Computed values

When unstrained SiC (6-layer polytype, P63mc) is measured, the volume is 10.36 Å³/atom (diffraction). MACE-MPA-0 (machine-learned potential) predicts that 6H-SiC (+2% biaxial strain in the (0001) plane) has a volume of 11 A^3/atom.

RPBE predicts that WTaGe$_2$Si$_2$ (C2) has an average DOS within approximately ±0.2 eV of the Fermi level of 0.386 states/eV per atom.

DFT-PBE predicts that TlGeBrI$_2$ (Cm) has a ΔE$_f$ of -0.7 eV atom⁻¹.

DFT-r2SCAN gives LiInO (P4/mmm) an average DOS within approximately ±0.2 eV of the Fermi level of 0.128 states/eV per atom.

DFT (LDA) gives Ge$_2$ScGaS$_5$ (P3m1) a volume of 19 A^3/atom.

PET-MAD-S 1.6 (machine-learned potential) gives CaB$_6$ (Pm$\bar{3}$m) (on the lattice of LaB6) a wavenumber of the lowest-lying optical phonon at the Brillouin zone centre (negative if imaginary) of 156.9 1/cm.

PW91 gives PtSn$_3$S$_7$Se (R3m) (+1% uniaxial strain along [0001]) (remark: doubtful) a conduction-band effective mass of 0.53 mₑ.

Measurements on Mo (bcc, Im-3m) at ambient pressure find a = 3.14 Å (293 K). Measurements on Mo (cubic, Im-3m) at ambient pressure find a density of 10.2 g/cm³. DFT-PBE gives Mo (Im$\bar{3}$m) (at 20 GPa) an a of 3.089 angstrom, a mass density of 10.81 g/cc, a nearest-neighbor distance averaged over all atoms of 2.675 angstrom, a shortest Mo–neighbor distance in the first coordination shell of 2.675 angstrom, a first-shell Mo bond distance (max.) of 2.675 angstrom and a relative change in volume ΔV/V$_0$ of -6.509 %.

DFT-PBEsol gives SnC (P6$_3$mc) (+3% biaxial strain in the (0001) plane) a conduction-band effective mass of 0.06 mₑ.

TPSS predicts that Ga$_2$AlP$_3$ (Imm2) (at 8 GPa) has a theoretical E$_{gap}$ of 1.5 eV.

In experiments on SnO2 (tetragonal, P42/mnm), the density is 6950 kg/m³ (293 K). DFT-PBEsol predicts that SnO$_2$ (P3$_1$21) has a mass density of 5.071 g/cc, a nearest-neighbor distance averaged over all atoms of 1.960 angstrom, an a of 5.225 angstrom, a c-axis length of 6.262 angstrom and a shortest Sn nearest-neighbor distance of 1.960 angstrom.

HSE06@PBE gives an atomically thin sheet of Sb$_2$Se$_2$Te (+2.25% uniaxial strain in its plane, at right angles to a shortest lattice vector) a theoretical direct band gap of 1.405 eV.

DFT-r2SCAN gives rock-salt SrTe (+1.6% biaxial strain in the (001) plane) a wavenumber of the lowest-lying optical phonon at the Brillouin zone centre (negative if imaginary) of 103.7 1/cm.

HSE06@PBE predicts that Ga$_5$InN$_6$ (P31m) (+1% biaxial strain in the (10-10) plane) has a theoretical E$_{gap}$ of 2.4 eV.

PW91 gives ordered Ga$_{0.5}$Al$_{0.5}$N (R3m) a wavenumber of the lowest-lying optical phonon at the Brillouin zone centre (negative if imaginary) of 176.8 1/cm.

DFT (LDA) predicts that ordered Rb$_{0.5}$K$_{0.5}$PbCl$_3$ (P4/mmm) has a volume of 33 A^3/atom.

MACE-MPA-0 (machine-learned potential) predicts that PdSb (P63/mmc) (started as wurtzite) has a ΔE$_f$ of -0.2 eV atom⁻¹.

PBEsol+D3(BJ) gives ordered Ga$_{0.75}$Al$_{0.25}$Te$_{0.125}$Se$_{0.875}$ (P3m1) (remark: doubtful: it includes the strain energy of another functional's geometry) a ΔE$_f$ of -0.5 eV atom⁻¹.

DFT-PBE gives ordered GeS$_{0.2}$Se$_{0.2}$Te$_{0.6}$ (I4mm) a conduction-band effective mass of 0.45 mₑ.

DFT-PBEsol predicts that Nb$_2$Ti$_3$N$_5$ (R$\bar{3}$m) (+1.6% biaxial strain in the (10-10) plane, other dimensions held) has an average DOS within approximately ±0.2 eV of the Fermi level of 0.428 states/eV per atom, an E(ε) − E(0) of 11.18 meV/atom and an average in-plane stress (tensile positive) of 10.97 GPa.

PW91 predicts that PdSe2 (Pa-3) (-1% uniaxial strain along [111]) has an average DOS within approximately ±0.4 eV of the Fermi level of 0.563 states/eV per atom.

MACE-MPA-0+D3(BJ) (machine-learned potential) predicts that WMoS3Te (P3m1) (+1.6% biaxial strain in the (0001) plane, other dimensions held) has an E(ε) − E(0) of 7.582 meV/atom and an average in-plane stress (tensile positive) of 3.803 GPa.

DFT-PBEsol predicts that Ga$_3$P$_2$N (Cmc2$_1$) (+1.6% uniaxial strain along [001]) has a hole effective mass (harmonic mean over directions) of 0.317 mₑ, an E(ε) − E(0) of 2.842 meV/atom and an applied uniaxial stress (σ > 0 for tension) of 3.451 GPa.

DFT-HSE06 predicts that an atomically thin sheet of AlBP$_2$ has a theoretical E$_{gap}$ of 2.3 eV.

DFT-PBE predicts that WBa$_3$S$_6$ (Fm$\bar{3}$m) (remark: doubtful: the gap is so narrow that the bands may be crossed or inverted) has a theoretical direct band gap of 0.179 eV.

DFT-PBEsol gives delta-Pd$_2$Al$_3$ (P$\bar{3}$m1) a ρ × λ parallel to the c axis of 18.69 10⁻¹⁶ Ω m².

DFT-PBEsol gives SnAuNi$_2$ (P4$_2$/mmc) (remark: doubtful: it includes the strain energy of another functional's geometry) a ΔE$_f$ of -0.1 eV atom⁻¹.

r²SCAN+rVV10 predicts that K2TaNbO6 (Fm-3m) has a volume of 13 A^3/atom.

PBE+D3(BJ) gives ordered W$_{0.5}$Mo$_{0.5}$SSe (P3m1) (-0.5% biaxial strain in the (0001) plane) a hole effective mass (harmonic mean over directions) of 0.787 mₑ.

Experiment gives unstrained FeSb2S4 (Pnma) a volume of 21.65 Å³/atom (diffraction). DFT-r2SCAN gives berthierite (FeSb$_2$S$_4$) (-1.6% uniaxial strain along [100]) (remark: doubtful) a volume of 20 A^3/atom.

rigid-ion Morse (force field) gives ZnGeO3 (C2/m) a volume of 11 A^3/atom.

PET-OMAD-S+D3(BJ) (machine-learned potential) predicts that Mo4S3Se5 (Pm) (+1% uniaxial strain along [100]) has a volume of 18 A^3/atom.